Calculated properties

MgMn3F8 (Immm) by DFT (PBE) -> largest spin moment on one atom 4.564 μB
HfMo₂TiO₈ (#10), under uniaxial strain of +0.5% in the [001] direction by hybrid DFT (HSE06) -> largest spin moment on one atom 1.071 μB
YFeTeO₆ (#163) by PBE+U -> largest spin moment on one atom 4.300 μB
YHgCr₃O₈ (#186) by PBE+U -> largest spin moment on one atom 2.620 μB
rhombohedral BiFeO3 (R3c), at 10 GPa by DFT (PBEsol) -> largest spin moment on one atom 3.588 μB [expt.: BiFeO3 (R3c) at ambient pressure: ordered moment = 3.8 μB (for Fe, approximate)]
rutile NiF2 (P42/mnm) by optB86b-vdW -> largest spin moment on one atom 1.599 μB [expt.: ordered moment = 2 μB (tetragonal, for Ni, 23 K)]
InCu₂VF₇ (#74) by DFT (r2SCAN) -> largest spin moment on one atom 2.560 μB
Ca₂Ni₇ZnP₃ (#119) by DFT (PBE) -> largest spin moment on one atom 0.000 μB
silver chromite (#12), same cell size and shape as NaCrO₂ by PBEsol+U -> largest spin moment on one atom 2.937 μB
chromium disulfide (#227), relaxed from R3̄m by hybrid DFT (HSE06) -> largest spin moment on one atom 2.929 μB
AgCrMo₃O₈ (#8) by DFT (r2SCAN) -> largest spin moment on one atom 3.020 μB
CoF2, sheet by hybrid DFT (HSE06) -> largest spin moment on one atom 2.771 μB
chromium niobate (#65) by LAK -> largest spin moment on one atom 2.843 μB
Cu₂MnTiTe₄ (#121), external pressure of 4 GPa by DFT (PBEsol) -> largest spin moment on one atom 3.917 μB
La2MnIrO6 (P21/c) by PBE+U -> largest spin moment on one atom 4.470 μB
CuAsF4 (Cmmm), at 8 GPa by optB88-vdW -> largest spin moment on one atom 0.161 μB
low-temperature 4H-strontium manganite by DFT (r2SCAN) -> largest spin moment on one atom 2.760 μB [expt.: ordered moment = 2.27 μB (for Mn, at a low temperature, by neutron diffraction, on a powder)]
KMn₂O₃ (#166) by DFT (r2SCAN) -> largest spin moment on one atom 4.420 μB
Cu₄Sn₂SiGeO₁₂ (#146) by r²SCAN+rVV10 -> largest spin moment on one atom 0.729 μB
Co₃Bi₄O₆F₆ (#1) by PBE+U -> largest spin moment on one atom 2.760 μB
GdY₃Ni₄Sb₄ (#215) by DFT (PBEsol) -> largest spin moment on one atom 6.810 μB
polar corundum GaFeO₃ by DFT (r2SCAN) (remark: not the ground state) -> largest spin moment on one atom 4.147 μB [expt.: GaFeO3 (Pc2_1n, Pna21): ordered moment = 3.9 μB (for Fe, Fe1 site)]
BiMnO3 (R3) by DFT (r2SCAN) (remark: not the ground state; doubtful: the cells may differ in a second way, such as a distortion that only some of them made, so their differences needn't come from the stated change) -> largest spin moment on one atom 3.960 μB [expt.: BiMnO3 (monoclinic perovskite, C2): ordered moment = 3.2 μB (for Mn, 20 K, neutron powder diffraction)]
Na₄LiCoO₄ (#31) by PBE+U -> largest spin moment on one atom 2.910 μB